{"compound": "In2Ti5N3", "space_group": "R-3m", "method": "r²SCAN", "V/N [Å3/atom]": 13.3}
{"compound": "Be7CdSi8As4P12", "space_group": "P1", "method": "HSE06", "V/N [Å3/atom]": 17.7}
{"compound": "Bi2InO4F", "space_group": "P2/m", "method": "r²SCAN", "V/N [Å3/atom]": 14.9}
{"compound": "CrNbI6", "space_group": "P-31m, #162", "method": "r²SCAN", "V/N [Å3/atom]": 39.5}
{"compound": "PtVO4", "space_group": "I4_1md, #109", "method": "HSE06", "V/N [Å3/atom]": 10.2}
{"compound": "RuVTe3", "space_group": "P2_1/m, #11", "method": "r²SCAN+rVV10", "V/N [Å3/atom]": 25.4}
{"compound": "MgHfBr6", "space_group": "R-3, #148", "method": "r²SCAN+rVV10", "V/N [Å3/atom]": 28.0}
{"compound": "Nb10Ge6S", "space_group": "P-31m, #162", "method": "r²SCAN", "V/N [Å3/atom]": 16.4}
{"compound": "η2-CuAl", "method": "r²SCAN", "V/N [Å3/atom]": 13.7, "experiment": "volume 14.03 Å³/atom (diffraction)"}
{"compound": "BaPd3Hg2", "space_group": "P6/mmm, #191", "method": "r²SCAN", "V/N [Å3/atom]": 21.8}
{"compound": "CaCd2ZnTe4", "space_group": "I-4, #82", "method": "r²SCAN+rVV10", "V/N [Å3/atom]": 35.0}
{"compound": "ScAu4", "space_group": "I4/m, #87", "method": "r²SCAN", "V/N [Å3/atom]": 17.7}
{"compound": "TlAlI4", "space_group": "P2_1/c, #14", "method": "r²SCAN+rVV10", "V/N [Å3/atom]": 41.3}
{"compound": "RhPdSn", "space_group": "Pnma, #62", "method": "r²SCAN", "V/N [Å3/atom]": 16.2}
{"compound": "tin disulfide", "space_group": "I4/mcm, #140", "method": "r²SCAN+rVV10", "V/N [Å3/atom]": 22.2}
{"compound": "KCu3S2", "space_group": "C2/m, #12", "method": "r²SCANh", "V/N [Å3/atom]": 17.9, "experiment": "volume 18.23 Å³/atom (diffraction)"}
{"compound": "calcium tungstate", "space_group": "P2/c, #13", "method": "r²SCAN", "V/N [Å3/atom]": 12.7, "experiment": "CaWO4 (I41/a): volume 13.04 Å³/atom (298 K, diffraction)"}
{"compound": "CuAl7", "space_group": "Fm-3m, #225", "method": "r²SCAN", "V/N [Å3/atom]": 15.3}
{"compound": "La2Au3In5", "space_group": "Cmc2_1, #36", "method": "r²SCAN", "V/N [Å3/atom]": 24.0}
{"compound": "MgNiIr", "space_group": "Imma, #74", "method": "r²SCAN", "V/N [Å3/atom]": 14.4}
{"compound": "lithium tetrachloroaluminate", "space_group": "P2_1/c, #14", "method": "r²SCAN", "V/N [Å3/atom]": 24.6, "experiment": "volume 24.63 Å³/atom (diffraction)"}
{"compound": "Ta3In", "space_group": "Pm-3n, #223", "method": "r²SCAN", "V/N [Å3/atom]": 18.6}
{"compound": "ZrMoP", "space_group": "P-62m, #189", "method": "r²SCAN", "V/N [Å3/atom]": 16.0}
{"compound": "FePd6In", "space_group": "P4/mmm, #123", "method": "r²SCAN", "V/N [Å3/atom]": 15.2}
{"compound": "LaTa2N4", "space_group": "Cmcm, #63", "method": "r²SCAN", "V/N [Å3/atom]": 12.4}
{"compound": "TcAl6", "space_group": "Cmcm, #63", "method": "r²SCAN", "V/N [Å3/atom]": 15.8}
{"compound": "GdRh3B2", "space_group": "P6/mmm, #191", "method": "r²SCAN+rVV10", "V/N [Å3/atom]": 13.0, "experiment": "volume 13.11 Å³/atom (diffraction)"}
{"compound": "cubic perovskite SrTaO3", "space_group": "Pm-3m, #221", "method": "r²SCAN", "V/N [Å3/atom]": 13.1}
{"compound": "Nb2WMo", "space_group": "Immm, #71", "method": "revTPSS", "V/N [Å3/atom]": 16.4}
{"compound": "L12 Co3Pt", "method": "r²SCAN", "V/N [Å3/atom]": 12.2}
{"compound": "ZrCd", "space_group": "P4/nmm, #129", "method": "r²SCAN", "V/N [Å3/atom]": 21.8}
{"compound": "FePt2Cu", "space_group": "P4/mmm, #123", "method": "r²SCAN", "V/N [Å3/atom]": 13.7}